Computed values

(11-20) YAuSi surface (#186), 8.5 Å thin film by MVS → calculated band gap 0.0 eV
tin diselenide (#166), 2D sheet, 2 layers thick by HSE06+D3 → calculated band gap 1.4 eV; vs experiment: bulk SnSe2 (phase not stated): band gap = 1.0 eV (indirect, bulk)
Zr4FeNiAs2 (Pm) by AM05 → calculated band gap 0.0 eV
Sr2CoPtO6, thin (100)-oriented layer, approximately 8 Å thick by HSE06 → calculated band gap 0.0 eV
(10-10) Sc3PtGa5 surface (#189), 22.9 Å thin film by HSEsol → calculated band gap 0.0 eV
ordered Sn0.4Ge0.6Te (#8) by HSE06 → calculated band gap 0.5 eV
IrSbAs, thin (001)-oriented layer, thickness: approx. 9 Å, indexing: ordered cell, substitution: P for outermost As by r2SCAN → calculated band gap 0.0 eV
ordered Cu2Sn0.5Si0.5S3 (#8) by MGGAC → calculated band gap 0.3 eV; vs experiment: Cu2Sn0.5Si0.5S3 (alloy, Cc): band gap = 1.4 eV